Calculated properties

When Cs₂UO₄ (cesium monouranate) (space group Cmmm, #65) is calculated with PBEsol, the atomic volume is 26 Å3/atom.

When Cl6 K1 V1 (space group F4̄3m, #216) (ε_[111] = +2%, uniaxial) is calculated with RS-DDH, the calculated minimum direct energy gap is 2.810 eV.

When anti-ThCr2Si2-type Gd₂BiO₂ ([001]–[100] shear strain: +4.5%) is calculated with r²SCAN, the magnetization M is 2.8 μB per atom.

When Co2 Ru1 Ta1 (space group P4/mmm, #123) (ε_[100] = -1.2%, uniaxial) is calculated with PBEsol, the atomic volume is 12 Å3/atom.

We ran r2SCAN+D3(BJ) on SiP2O6F2 (space group P-3) (-1.5% biaxial strain in the (0001) plane) and found that its atomic volume is 11 Å3/atom.

When Ca1 P2 Se3 Sr1 Te3 (space group P1, #1) is calculated with rev-vdW-DF2, the average electron effective mass is 0.60 m_e.

When C10H10Ru (space group Pnma) (+3% shear strain between [100] and [001]) is calculated with rVV10, the average electron effective mass is 1.30 m_e.

We ran LDA on NaZnSb (sodium zinc antimonide) (space group P4/nmm, #129) and found that its atomic volume is 23 Å3/atom. Measurements on it find a volume of 24.61 Å³/atom (diffraction).

We ran TPSS on Pb₂CoWO₆ (lead cobalt tungstate) (space group Fm3̄m, #225) and found that its density of states within about 0.2 eV of the Fermi energy is 0.458 states/eV per atom, its spin polarization near the Fermi level is -99.96 % and its maximum atom-resolved spin moment is 2.632 μ_B.

We ran HSE06 on Ge1 H6 Sr1 (space group Fm3̄m, #225) and found that its bulk modulus B is 28 GPa.

We ran QSGW on GaBN2 (space group P3m1) and found that its calculated energy gap is 5.6 eV.

When In1 Nb2 O6 (space group C2/m, #12) is calculated with r²SCAN, the atomic volume is 14 Å3/atom.